First-principles data

crystal & space group & system & theory & remark & result & measured \\
\hline
TiCoSi & P-62m, #189 & - & GGA-PBE & - & volume 13.0 Å^3/atom & - \\
Cr3Ru3P2 & Pm, #6 & -1% biaxial strain in the (010) plane & GGA-PBEsol & - & largest Cr–ligand distance in the first coordination shell 2.867 Å; lattice strain perpendicular to the (010) planes 1.084 % & - \\
Ca2TiSiO6 & Fm-3m, #225 & +4.5% biaxial strain in the (001) plane, other dimensions held & PET-OMat-S (machine-learned potential) & - & strain energy 52.45 meV atom⁻¹; average of the two in-plane principal stresses (tension taken as positive) 15.85 GPa & - \\
SrPbO2 & P4/mmm, #123 & - & GGA-PBEsol & without LO-TO splitting & highest optical phonon frequency at Γ 244 cm-1 & - \\
RuCo2NiSi8 & P4/mmm & - & GGA-PBE & - & volume 13.5 Å^3/atom & - \\
ordered Zr0.25Ti0.75Si & Pmmm, #47 & +2% uniaxial strain along [100] & LDA & - & mean density of states in a window of roughly ±0.2 eV centred on EF 0.567 states/eV per atom & - \\
K2PdCl4 (potassium tetrachloropalladate) & P4/mmm, #123 & - & GW (G₀W₀@PBE) & - & calculated energy gap 3.85 eV & optical gap 1.83 eV (single crystal, 8 K, optical absorption) \\
ordered InP0.2As0.8 & I-4, #82 & +1% biaxial strain in the (001) plane & GFN1-xTB (tight binding) & - & volume 27.9 Å^3/atom & - \\
HgZnSeTe & R3m, #160 & - & LDA & - & heat of formation -0.23 eV per atom & - \\
AuAg & Pmmn, #59 & - & GGA-PBEsol & - & mean density of states in a window of roughly ±0.2 eV centred on EF 0.288 states/eV per atom; avg. Fermi velocity vF 11.24 10⁵ m/s & - \\
In3Ga2AlN6 & Cm, #8 & - & GFN1-xTB (tight binding) & - & bulk modulus B0 86 GPa & - \\
NbWIr6 & P-6m2 & +2% uniaxial strain along [0001], other dimensions held & GGA-PBEsol & - & average nearest-neighbor distance ⟨dNN⟩ 2.729 Å; minimum first-shell distance around Ir 2.703 Å; largest Ir–ligand distance in the first coordination shell 2.799 Å & - \\